{"compound": "MgIn2GeN4", "space_group": "Pmm2", "method": "HSE06", "calculated band-gap energy [eV]": 0.7}
{"compound": "ordered Mo0.75W0.25Te2", "space_group": "Imm2", "method": "r2SCAN+rVV10", "ΔHf [eV atom⁻¹]": -0.2}
{"compound": "PbZn7O8", "space_group": "P3m1", "system": "+4.5% biaxial strain parallel to (0001), zero out-of-plane strain", "method": "r2SCAN", "hole effective mass mh* harmonically averaged over directions [m0]": 1.953, "E_strain [meV per atom]": 41.67, "avg. in-plane stress (+ = tension) [GPa]": 10.51}
{"compound": "Ge3SeTe2", "space_group": "P3m1", "method": "r2SCAN+rVV10", "mean atomic volume [Å^3/atom]": 26}
{"compound": "barium titanium selenide", "space_group": "P3m1", "method": "optB88-vdW", "calculated band-gap energy [eV]": 0.5, "measured": "BaTiSe3 (P31c): band gap 0.2 eV (lowest absorption edge in polarised infrared transmission)"}
{"compound": "Mn4PdPtNi4", "space_group": "P4/m", "method": "PBEsol", "net spin moment [μB/atom]": 1.7}
{"compound": "Ta2W3Ni", "space_group": "C2", "system": "at 8 GPa", "method": "r2SCAN", "mean atomic volume [Å^3/atom]": 16}
{"compound": "Hf4BN3", "space_group": "Pm-3m", "method": "revTPSS", "ΔHf [eV atom⁻¹]": -1.6}
{"compound": "cadmium gallate", "space_group": "P-42m", "method": "TM", "remark": "doubtful", "hole effective mass mh* harmonically averaged over directions [m0]": 0.725}
{"compound": "ZrNb2Mn", "space_group": "P4/mmm", "method": "revTPSS", "remark": "doubtful: it includes the strain energy of another functional's geometry", "ΔHf [eV atom⁻¹]": 0.0}
{"compound": "AgFe4MnSe8", "space_group": "F-43m", "method": "PET-OMat-S (machine-learned potential)", "remark": "not the ground state", "mean atomic volume [Å^3/atom]": 20}
{"compound": "BiSbTe3", "system": "sheet", "method": "PBEsol", "lattice parameter a [angstrom]": 4.289, "b-axis lattice constant [angstrom]": 7.442, "⟨dNN⟩ [angstrom]": 3.013, "thickness between the outermost atoms [angstrom]": 7.442}